Computed values

According to LDA, tetragonal Sn2FeNbO6 [No. 123] (remark: doubtful: it includes the strain energy of another functional's geometry) has a formation enthalpy of -1.93 eV/atom. According to SCAN, rock-salt yttrium(III) nitride ((001) biaxial strain, ε = -1.6%) has an average volume per atom of 14.3 Å^3/atom. Experimentally, unstrained YN (Fm-3m) has a volume of 14.65 Å³/atom (diffraction).